Calculated properties

Q: What does PBEsol give for TlSrSCl [R3m]?
A: The hole effective mass mh* harmonically averaged over directions is 0.747 m_e, the polycrystalline shear modulus in the Voigt-Reuss-Hill approximation is 10.81 GPa, the Young's modulus (Voigt–Reuss–Hill average) is 27.73 GPa, the elastic modulus C11 is 47.69 GPa and the elastic modulus C12 is 15.09 GPa.

Task: estimate the r2SCAN result for CdGa4Bi4Se [R3m].
Answer: E_f -0.2 eV atom⁻¹

Task: estimate the PBEsol result for AlHNaSb [R3m].
Answer: computed Eg 1.2 eV

Task: estimate the SCAN+rVV10 result for BiLaO2Te [I4mm].
Answer: hole effective mass mh* harmonically averaged over directions 0.538 m_e

Q: What does HISS give for IrY [P63/mmc] (remark: doubtful: it relaxed to a cell whose proportions differ from the given one's by over 8%)?
A: The volume per atom is 22 Å^3/atom.
Experiment gives IrY (Pm-3m) a volume of 19.65 Å³/atom (diffraction).

Q: What does r²SCAN+rVV10 give for HfSe2Te2Zr [P-6m2]?
A: The volume per atom is 28 Å^3/atom.

Task: estimate the PBEsol result for In4PSb3 [R3m].
Answer: volume per atom 32 Å^3/atom

Q: What does r2SCAN give for Cu2Pt [Fm-3m]?
A: The E_f is 0.3 eV atom⁻¹.

Task: estimate the HSE06 result for Ge4PbSn [Imm2].
Answer: Debye temperature derived from elastic moduli 255.2 K

Task: estimate the r2SCAN result for MnNi5P [P4/mmm] (remark: without LO-TO splitting).
Answer: ω_max(Γ) 391 cm-1

Q: What does r2SCAN give for Al2PSb [R3m]?
A: The volume per atom is 25 Å^3/atom.

Q: What does LDA give for SrCO3 [R3m]?
A: The hole effective mass mh* harmonically averaged over directions is 1.819 m_e.

Task: estimate the PBEsol result for ScNbMoGa [P4mm].
Answer: density of states within about 0.2 eV of the Fermi energy 0.690 states/eV per atom, mean Fermi speed 3.114 10⁵ m/s, polycrystalline shear modulus in the Voigt-Reuss-Hill approximation 54.71 GPa, Young's modulus (Voigt–Reuss–Hill average) 144.3 GPa, elastic modulus C11 221.6 GPa and elastic modulus C12 119.2 GPa

Q: What does PET-MAD-S 1.6 (machine-learned potential) give for BeHg3S3Te [R3m]?
A: The volume per atom is 25 Å^3/atom.

Q: What does r2SCAN give for AsGa2P [P3m1] (+3.38% [11-20]/[1-100] shear strain)?
A: The lowest ω_opt(Γ) (< 0 if imaginary) is 42.56 cm-1.

Q: What does r2SCAN give for NiPdV [P-6m2]?
A: The E_f is -0.1 eV atom⁻¹.

Task: estimate the PBEsol result for Al3PtRu2 [P4/mmm].
Answer: ρ(300 K) 9 μΩ cm

Task: estimate the rSCAN result for Al4P3As [P-4m2].
Answer: volume per atom 21 Å^3/atom

Task: estimate the mTASK result for B4 MgSe.
Answer: computed lowest direct bandgap 5.803 eV
When MgSe (zincblende, F-43m) is measured, the band gap is 4.0 eV.

Q: What does r2SCAN give for Ac2LaNa3Te6 [C2/m]?
A: The orientationally averaged electronic relative permittivity εr,∞ is 5.963 and the orientationally averaged refractive index in the long-wavelength limit is 2.442.

Q: What does HSE06 give for Cl2F2K2Pb [I4/mmm] (remark: without LO-TO splitting)?
A: The ω_max(Γ) is 197 cm-1.

Q: What does PBEsol give for Au2Ga2ScY [C2/m]?
A: The volume per atom is 19 Å^3/atom.

Task: estimate the SCAN result for Pb5SnTe6 [C2/m] (remark: doubtful).
Answer: electron band mass 0.13 m_e

Q: What does PBEsol give for Pb3As4 [P-43m] (remark: without LO-TO splitting)?
A: The ω_max(Γ) is 174 cm-1.

Q: What does PET-OMat-S (machine-learned potential) give for CdScSe2 [P4/mmm]?
A: The bulk modulus B is 61 GPa.

Q: What does MACE-MPA-0 (machine-learned potential) give for Ba4SiGeS4Se4 [Pm] (+1.5% uniaxial strain along [010], other dimensions held)?
A: The E(ε) − E(0) is 1.094 meV per atom and the tension-positive uniaxial stress is 0.749 GPa.

Q: What does r²SCAN+SOC give for C3HfNb2 [Immm]?
A: The density of states within about 0.2 eV of the Fermi energy is 0.292 states/eV per atom.

Q: What does GFN1-xTB (tight binding) give for CGe5 [P3m1]?
A: The density of states within about 0.2 eV of the Fermi energy is 0.118 states/eV per atom.

Q: What does PBEsol give for lautite (AsCuS)?
A: The density of states within about 0.4 eV of the Fermi energy is 0.107 states/eV per atom.

Q: What does PET-MAD-S 1.6 (machine-learned potential) give for MgS2SeZn2 [I-4m2] (+1.5% [110]/[001] shear strain)?
A: The directionally averaged lattice thermal conductivity κL at 300 K is 13.36 W/mK, the lattice thermal conductivity perpendicular to the c axis at 300 K is 14.64 W/mK and the average κL at 300 K (isotopically pure) is 13.89 W/mK.

Q: What does WC give for Al3GaS4Te2 [Cm]?
A: The formation energy referenced to the I41md phases of Ga2S2Te and Al2S2Te is -0.121 meV per atom.

Task: estimate the HSE06 result for BiMn4Pd4Sb3 [P-43m].
Answer: computed Eg 0.0 eV